Calculated properties

Within r2SCAN meta-GGA, the Mn-Co-Ni compound Mn2CoNi (Cmmm, no. 65) is found to have a N(E) within ~0.2 eV of E_F of 0.649 states/eV per atom, a mean Fermi velocity ⟨v_F⟩ of 3.663 10⁵ m/s, a spin polarization P close to the Fermi level of -48.32 % and a maximum atom-resolved spin moment of 3.442 μB.
the Nb-Mn-Ga compound NbMnGa (I4mm, no. 107) (on the lattice of VMnGa) was studied in AM05+SOC, where its N(E) within ~0.2 eV of E_F equals 0.983 states/eV per atom.
Experimentally, unstrained Fe3Ga (Fm-3m) has an ordered moment of 1.7 μB (for Fe). Within SCAN, L12 Fe3Ga (+1% uniaxial strain along [110]) is found to have a N(E) within ~0.2 eV of E_F of 0.420 states/eV per atom, a mean Fermi velocity ⟨v_F⟩ of 3.511 10⁵ m/s, a spin polarization P close to the Fermi level of -49.83 % and a maximum atom-resolved spin moment of 2.531 μB.
AuCu3 (I4/mmm) (+1.5% uniaxial strain along [001]) was studied in HLE17, where its N(E) within ~0.2 eV of E_F equals 0.253 states/eV per atom and its mean Fermi velocity ⟨v_F⟩ equals 12.30 10⁵ m/s.
Within r2SCAN meta-GGA, TiVGe4 (titanium vanadium germanide) (F222, no. 22) (+0.8% biaxial strain in the (001) plane) is found to have a N(E) within ~0.2 eV of E_F of 0.436 states/eV per atom, a strain energy of 1.314 meV/atom and an average in-plane stress (tensile positive) of 1.825 GPa.
Within r2SCAN meta-GGA, Nb3MoN2 (P3m1) is found to have a N(E) within ~0.2 eV of E_F of 0.512 states/eV per atom, a G_VRH of 103.2 GPa, a polycrystalline Young's modulus (Hill) of 272.2 GPa, an elastic stiffness c11 of 396.9 GPa, an elastic stiffness c12 of 113.4 GPa and an elastic stiffness c13 of 209.7 GPa.
Hg1 Pb1 S1 Se1 (P2/m, no. 10) was studied in WC, where its N(E) within ~0.2 eV of E_F equals 0.265 states/eV per atom.
the U-Pt-Cu compound UPt4Cu (F-43m, no. 216) was studied in PBEsol+SOC (remark: doubtful: the cells may be in different spin or electronic states, so their differences needn't come from the stated change), where its N(E) within ~0.2 eV of E_F equals 1.326 states/eV per atom.
Within DFT (PBEsol), the W-Ru-Cu compound WRuCu (I4mm, no. 107) (-1% biaxial strain in the (110) plane) is found to have a N(E) within ~0.2 eV of E_F of 0.929 states/eV per atom, a mean Fermi velocity ⟨v_F⟩ of 2.227 10⁵ m/s, a strain energy of 5.159 meV/atom and an average in-plane stress (tensile positive) of -5.955 GPa.
Within BLYP, the Ti-Pt-Al compound Ti2PtAl3 (Cmmm, no. 65) is found to have a N(E) within ~0.2 eV of E_F of 0.679 states/eV per atom.
L12 ScIr3 (Pm-3m) was studied in TM, where its N(E) within ~0.2 eV of E_F equals 1.018 states/eV per atom and its mean Fermi velocity ⟨v_F⟩ equals 3.959 10⁵ m/s.
the Ca-Cu-Sn compound CaCu2Sn2 (Cmcm, no. 63) was studied in r2SCAN meta-GGA, where its N(E) within ~0.2 eV of E_F equals 0.325 states/eV per atom and its ΔE relative to C2/m equals 38.50 meV/atom.
Ti3NbB4 (R-3m) was studied in vdW-DF3-opt2, where its N(E) within ~0.2 eV of E_F equals 0.511 states/eV per atom.
Within r2SCAN meta-GGA, WC-type TaN (+6.75% shear strain between [1-100] and [11-20]) is found to have a N(E) within ~0.2 eV of E_F of 0.023 states/eV per atom, a strain energy of 37.22 meV/atom and a shear stress of 16.68 GPa.
Within mBEEF, Mg2LaAs2 (magnesium lanthanum arsenide) (P-3m1, no. 164) (+1.5% biaxial strain in the (0001) plane) is found to have a N(E) within ~0.2 eV of E_F of 0.410 states/eV per atom, a strain energy of 3.690 meV/atom and an average in-plane stress (tensile positive) of 1.722 GPa.
the Co-Ir-Ni-Ga compound Co2IrNi3Ga2 (P-4m2, no. 115) (+0.75% biaxial strain in the (001) plane) was studied in DFT (PBEsol), where its N(E) within ~0.2 eV of E_F equals 0.868 states/eV per atom, its spin polarization P close to the Fermi level equals -45.94 %, its maximum atom-resolved spin moment equals 1.478 μB, its strain energy equals 0.905 meV/atom and its average in-plane stress (tensile positive) equals 1.398 GPa.